Calculated properties

crystal & space group & case & method & remark & bulk modulus K [GPa] & observed \\
\hline
Sr$_{2}$ZnO$_{3}$ & Pnma & - & PBEsol & - & 96 & - \\
defect chalcopyrite ZnGa2Te4 & I-4 & - & PET-OMAD-S (machine-learned potential) & - & 33 & ZnGa2Te4 (alloy, I-42m): bulk modulus = 39.8 GPa (295 K, diamond-anvil X-ray diffraction to 12.1 GPa) \\
Ba$_{3}$Cr$_{2}$S$_{6}$ & I4/mmm & - & PBEsol & - & 57 & - \\
Sr4SnSi2GeO12 & P1 & - & rigid-ion Morse (force field) & - & 45 & - \\
CuAlSn$_{2}$O$_{6}$ & R3 & - & HSE06 & - & 182 & - \\
GaAlB2As4 & Amm2 & - & PBEsol & - & 97 & - \\
MoNiSi$_{2}$ & P4/nmm & - & HSE06 & - & 215 & - \\
Lu$_{2}$InSn$_{3}$O$_{6}$ & C2/m & - & MACE-MPA-0 (machine-learned potential) & - & 97 & - \\
In$_{2}$GeS & I-42d & - & LDA & - & 54 & - \\
CaRh$_{3}$SiGe & P-6m2 & - & PET-MAD-S 1.6 (machine-learned potential) & - & 149 & - \\
NiCo$_{2}$Pt & P4/mmm & - & SevenNet-l3i5 (machine-learned potential) & - & 226 & - \\
BaAl$_{2}$GaSi & I4mm & - & PET-MAD-S 1.6 (machine-learned potential) & - & 55 & - \\
CoPt$_{7}$ & I4/mmm & - & EAM (force field) & - & 286 & - \\
VCu$_{2}$ & P6/mmm & - & SevenNet-0 (machine-learned potential) & - & 170 & - \\
MgZnSe2 & Pmma & - & PET-MAD-S 1.6 (machine-learned potential) & - & 54 & - \\
TiMo$_{2}$Ni$_{9}$ & Fmmm & - & PBEsol & - & 244 & - \\
KLaSSe & R3m & - & PBEsol & - & 37 & - \\
RbZnBiF$_{6}$ & P312 & - & PBEsol & - & 27 & - \\
TiVGe & Pmm2 & - & SevenNet-0 (machine-learned potential) & doubtful: it relaxed to a cell whose proportions differ from the given one's by over 8% & 143 & - \\
cotunnite-type PbBr2 & Pnma & at 4 GPa & PET-OMAD-S (machine-learned potential) & - & 48 & - \\
RbBiSe$_{2}$ & R-3m & - & PBEsol & - & 35 & - \\
CdHg$_{2}$S$_{3}$ & I-4m2 & - & LDA & - & 68 & - \\
GaAu$_{2}$Cu$_{9}$ & P-3m1 & - & PBEsol & - & 164 & - \\
Ba$_{4}$MgZn$_{3}$Al$_{2}$ & Cm & - & PET-OMat-S (machine-learned potential) & - & 22 & - \\
Zn$_{3}$Al & Pm-3m & - & HSE06 & - & 73 & - \\
HfIn$_{2}$Ga & I-4m2 & - & HISS & - & 96 & - \\
Ga$_{3}$Bi$_{3}$TeSe$_{5}$ & Cm & - & PBEsol & - & 43 & - \\
Lu$_{2}$InGaN$_{4}$ & Amm2 & - & PBEsol & - & 137 & - \\
Ti$_{3}$AuAl$_{2}$ & P4/mmm & - & PBEsol & - & 132 & - \\
LiInO2 & I-42d & - & PBEsol & - & 73 & - \\
Mg$_{6}$In$_{2}$N & Fm-3m & - & PET-OMat-S (machine-learned potential) & - & 49 & - \\
YLaCu & Cmcm & - & PBEsol & - & 47 & - \\